Calculated properties

## GaBi5 (space group C2/c), at 6 GPa
HSE06+D3(BJ) results
N(E) within ~0.4 eV of E<sub>F</sub>: 0.426 states/eV per atom

## Fe1 P6 Pt1 (space group C2/m)
DFT-r2SCAN results
E<sub>f</sub>: -0.51 eV per atom

## Fe1 In1 Rh2 (space group Fm-3m)
PET-OMat-S (machine-learned potential) results
mean atomic volume: 15.3 Å3/atom

## Mn2 Se1 Te1 (space group Pmmn)
DFT-PBEsol results
remark: not the ground state
net spin moment: 2.10 μB per atom

## Co2PtPd (space group P4/mmm), no spin
DFT-HSE06 results
N(E) within ~0.4 eV of E<sub>F</sub>: 1.003 states/eV per atom

## Ge3 Ru4 V1 (space group I4/mmm)
GAM results
mean atomic volume: 13.5 Å3/atom

## Br2 I2 K2 Te1 (space group Pmmn)
DFT-r2SCAN results
mean atomic volume: 40.6 Å3/atom

## D019 MoIr<sub>3</sub>, (0001) in-plane biaxial strain of -1.5%, no out-of-plane cell relaxation
WC results
remark: doubtful: the average over energy may be far from the value at the Fermi level itself, and can even change the other way
N(E) within ~0.2 eV of E<sub>F</sub>: 0.571 states/eV per atom

## Al1 Ca2 Ga1 N2 (space group Ima2)
DFT-PBEsol results
E<sub>f</sub>: -0.85 eV per atom

## S6 Sn1 Ta1 Ti1 (space group P3m1), -1% [11-20] uniaxial strain
HSE06+D3(BJ) results
N(E) within ~0.2 eV of E<sub>F</sub>: 0.222 states/eV per atom
E(ε) − E(0): 0.891 meV atom⁻¹
applied uniaxial stress (σ > 0 for tension): -1.591 GPa

## Co2PdCu2 (space group C2/m)
DFT-PBEsol results
N(E) within ~0.2 eV of E<sub>F</sub>: 0.797 states/eV per atom
spin polarisation in the vicinity of the Fermi level: -61.46 %
maximum atom-resolved spin moment: 1.638 μ_B

## Cu3SbTe4 (space group Fmm2), I-42m order
DFT-HSE06 results
N(E) within ~0.4 eV of E<sub>F</sub>: 0.185 states/eV per atom

## Al3 Pt1 Ti2 (space group Cmmm)
N12 results
remark: doubtful: it includes the strain energy of another functional's geometry
E<sub>f</sub>: -0.65 eV per atom

## Hf1 O4 Pb2 (space group I4/mmm)
rSCAN results
E<sub>f</sub>: -2.33 eV per atom

## Cd1 Mg2 O7 Zn4 (space group R3m), -4.5% [0001] uniaxial strain
DFT-r2SCAN results
computed VBM–CBM gap: 1.01 eV

## As1 B8 P6 Sb1 (space group Amm2), -2.4% [001] uniaxial strain
DD-RSH-CAM results
computed E<sub>g</sub> (direct): 1.543 eV

## beta-TiPt
GAM results
R(589 nm): 32.21 %
RI at 589 nm: 2.352
imaginary part of the refractive index at 589 nm: 1.626
RI at 193 nm: 1.525
imaginary part of the refractive index at 193 nm: 1.956

## N3 P1 Si2 (space group P2<sub>1</sub>)
DFT-HSE06 results
computed VBM–CBM gap: 3.13 eV

## Sc2TiAs3 (space group I4/mmm)
PET-OMat-S (machine-learned potential) results
elastic stiffness coefficient c<sub>44</sub>: 35.51 GPa
Poisson's ratio (Voigt–Reuss–Hill average): 0.258
longitudinal acoustic velocity (polycrystalline average): 5.627 km s⁻¹
aggregate shear-wave velocity V<sub>S</sub>: 3.214 km s⁻¹
Debye temperature Θ<sub>D</sub> from the average sound velocity: 395.0 K

## As2 Cu1 Zr2 (space group P6<sub>3</sub>/mmc)
DFT-PBEsol results
N(E) within ~0.2 eV of E<sub>F</sub>: 0.509 states/eV per atom
Hill shear modulus: 57.85 GPa
isotropic Young's modulus in the Voigt–Reuss–Hill (VRH) scheme: 152.1 GPa
elastic stiffness coefficient c<sub>11</sub>: 219.5 GPa
elastic stiffness coefficient c<sub>12</sub>: 113.2 GPa
elastic stiffness coefficient c<sub>13</sub>: 109.6 GPa

## chalcopyrite MgSiP<sub>2</sub>, +1% [100] uniaxial strain, lateral dimensions fixed
DFT-HSE06 results
onset energy of strong light absorption (abs. coeff. 10/μm): 3.526 eV
R(589 nm): 23.94 %
RI at 589 nm: 2.916
imaginary part of the refractive index at 589 nm: 0.000
RI at 193 nm: 2.239
imaginary part of the refractive index at 193 nm: 2.643

## Br1 Ni1 Te1 (space group R3m)
rVV10 results
crystal density: 6.239 g/cm^3
average nearest-neighbour interatomic distance: 2.588 Å
lattice parameter a: 3.670 Å
lattice constant c: 18.23 Å
average nearest-neighbor distance at the 6-coordinate Ni site: 2.589 Å

## V11Co (space group Immm), -2.4% uniaxial strain along [001]
PBEsol+DMFT results
maximum dynamically screened moment of a d shell in the paramagnetic state: 0.252 μ_B
max. instantaneous d moment: 1.901 μ_B
quasiparticle mass enhancement 1/Z: 1.295

## SrV10O15 (space group Cmce), +1% uniaxial strain along [010]
MACE-MPA-0 (machine-learned potential) results
remark: doubtful: it relaxed to a cell whose proportions differ from the given one's by over 8%
mean atomic volume: 11.4 Å3/atom
expt.: unstrained SrV10O15 (Cmce): volume 10.29 Å³/atom (diffraction)

## Ge1 Li2 O3 (space group Cmc2<sub>1</sub>)
rigid-ion Morse (force field) results
mean atomic volume: 11.0 Å3/atom
expt.: volume 10.66 Å³/atom (diffraction)

## Cl6 Cu1 Ni1 Rb2 (space group P-3m1)
DFT-PBEsol results
net spin moment: 0.20 μB per atom

## AgCl3 (space group R-3m)
DFT-r2SCAN results
elastic stiffness coefficient c<sub>11</sub>: 28.23 GPa
elastic stiffness coefficient c<sub>12</sub>: 19.94 GPa
elastic stiffness coefficient c<sub>13</sub>: 35.85 GPa
elastic stiffness coefficient c<sub>33</sub>: 107.9 GPa
elastic stiffness coefficient c<sub>44</sub>: -3.71 GPa

## Ge1 O4 Sc2 (space group R-3m), P = 1.5 GPa
DFT-PBEsol results
hole effective mass m<sub>h</sub>* harmonically averaged over directions: 2.169 m_e

## Al10 Mo1 Nb2 Pt2 W1 (space group Fmm2), P = 7.5 GPa
DFT-PBEsol results
N(E) within ~0.4 eV of E<sub>F</sub>: 0.428 states/eV per atom

## Hf1 O4 Si1 (space group F-43m), -2.4% [110] uniaxial strain
GW (G0W0@PBE) results
computed VBM–CBM gap: 7.01 eV
expt.: unstrained Hf1 O4 Si1 (amorphous): band gap 6.0 eV

## FePd3Pt5 (space group Imm2), no spin
DFT-PBEsol results
mean atomic volume: 14.3 Å3/atom

## Ag1 Cu6 Ge1 (space group P-6m2)
SevenNet-l3i5 (machine-learned potential) results
elastic stiffness coefficient c<sub>44</sub>: 28.65 GPa
Poisson's ratio (Voigt–Reuss–Hill average): 0.391
longitudinal acoustic velocity (polycrystalline average): 4.375 km s⁻¹
aggregate shear-wave velocity V<sub>S</sub>: 1.853 km s⁻¹
Debye temperature Θ<sub>D</sub> from the average sound velocity: 264.5 K